Calculated properties

HSE06@PBE run on LaSO [Cmce], -2.25% biaxial strain in the (001) plane finished: calculated Eg = 2.6 eV; vs experiment: LaSO (Cmce): optical gap = 2.56 eV (the onset of absorption within the sulphur pairs, at an unstated temperature, by diffuse reflectance, on a powder)
PBE run on LiAlI4, 2D sheet finished: calculated Eg = 1.7 eV
HSE06@PBE run on Sn3N4 [P63/m], at 20 GPa finished: calculated Eg = 2.0 eV; vs experiment: Sn3N4 (Fd-3m) at ambient pressure: band gap = 1.6 eV (powder, soft X-ray absorption and emission spectroscopy)
r²SCAN run on ordered Ta0.5Nb0.5N [C2/m] finished: calculated Eg = 0.0 eV
HSE06@PBE run on Cd3TeS2 [Cmc21], +3.6% uniaxial strain along [100] finished: calculated Eg = 1.7 eV
GW (G0W0@PBE) run on zinc-blende CuCl, +3% uniaxial strain along [110] finished: calculated Eg = 1.4 eV; vs experiment: unstrained CuCl (F-43m): band gap = 3.4 eV
PBEsol run on α-Tl, +1% biaxial strain in the (0001) plane finished: calculated Eg = 0.0 eV; vs experiment: unstrained Tl (P63/mmc): band gap = 0 eV (a metal, no gap)
PBE0 run on LaScAl2O6 [Imm2], at 3 GPa finished: calculated Eg = 6.3 eV